Simulation summary

NiRu2 in No. 164, +0.8% biaxial strain in the (0001) plane; r2SCAN meta-GGA; volume 12.9 Å^3/atom
Ca2AuO2Br in R-3m, -1.5% biaxial strain in the (0001) plane; AM05; volume 19.3 Å^3/atom
fluorite-type barium fluoride, -2% biaxial strain in the (001) plane; DFT (PBEsol); volume 18.8 Å^3/atom; vs experiment: unstrained BaF2 (Fm-3m): volume = 19.86 Å³/atom (diffraction)
HfAgCu in P4/nmm; TM; volume 16.3 Å^3/atom
AlIn3N3Sb in No. 25; r2SCAN meta-GGA; volume 18.0 Å^3/atom
BaTi2As2O in P4/mmm; PET-OMat-S (machine-learned potential); volume 20.3 Å^3/atom
Ir7Zn in Fm-3m; SCAN; volume 13.5 Å^3/atom
Fe9Ge in No. 12, at 20 GPa; HSE06 hybrid DFT; volume 11.2 Å^3/atom
Al4AsSe3 in No. 139; r2SCAN meta-GGA; volume 19.5 Å^3/atom
ordered Ba0.25Sr0.75Mg in No. 229; vdW-DF3-opt2; volume 36.6 Å^3/atom
Y3Sb2Se in No. 12; PET-OMat-S (machine-learned potential); volume 28.0 Å^3/atom
Ga2MgS2Te2 in No. 5; BEEF-vdW; volume 28.2 Å^3/atom
Sn2Mo in No. 140; DFT (PBEsol); volume 20.3 Å^3/atom
Zn4Ag3Co in No. 123; SevenNet-l3i5 (machine-learned potential); volume 15.3 Å^3/atom
NaAgF2 in P63/mmc; PET-MAD-S 1.6 (machine-learned potential); volume 13.2 Å^3/atom
Rh5Ta3 in No. 38; HSE12; volume 15.0 Å^3/atom